Simulation summary

Compound & Symmetry & Case & observed & Functional & Theoretical band gap [eV] \\
\hline
CaMg2N2 & P-3m1 & - & band gap = 3.2 eV (trigonal P-3m1, powder, 300 K, diffuse reflectance) & DFT-PBE & 2.0 \\
rock-salt potassium fluoride & - & P = 10 GPa & KF (rock salt, Fm-3m) at ambient pressure: band gap = 10.8 eV (mostly low-temperature values) & AM05 & 7.3 \\
wurtzite cadmium telluride & P6$_{3}$mc, hexagonal & - & CdTe (P63mc): band gap = 1.47 eV (film, UV-Vis absorption) & DFT (LDA) & 0.7 \\
half-Heusler TiNiGe & F-43m & at 3 GPa & - & PBE0 & 1.6 \\
Mg3Sb2 & P-3m1 & at 3 GPa & Mg3Sb2 (P-3m1) at ambient pressure: band gap = 0.8 eV & r2SCAN+rVV10 & 0.4 \\
trigonal strontium tin antimonide SrSn$_{2}$Sb$_{2}$ & P$\bar{3}$m1, trigonal & - & - & DFT-r2SCAN & 0.0 \\
rock-salt rubidium hydride & - & - & band gap = 4.91 eV (powder, optical transmission) & HSE06@PBE & 3.8 \\
trigonal SrAlGeH & P3m1, trigonal & (0001) biaxial strain, ε = -1% & - & HSE06@PBE & 1.2 \\
rhombohedral zirconium vanadium tungsten carbide ZrVWC$_{2}$ & R3m, rhombohedral & - & - & DFT-r2SCAN & 0.0 \\
F$_{6}$NaRhTl$_{2}$ & Fm$\bar{3}$m & - & - & SCAN & 2.4 \\
wurtzite boron phosphide & - & (11$\bar{2}$0) biaxial strain, ε = -1.2% & unstrained BP (adamantine, F-43m): band gap = 2.0 eV (300 K) & GFN1-xTB (tight binding) & 2.5 \\
rhombohedral CsICl$_{2}$ (caesium dichloroiodide) & R$\bar{3}$m, rhombohedral & - & - & TPSS & 2.4 \\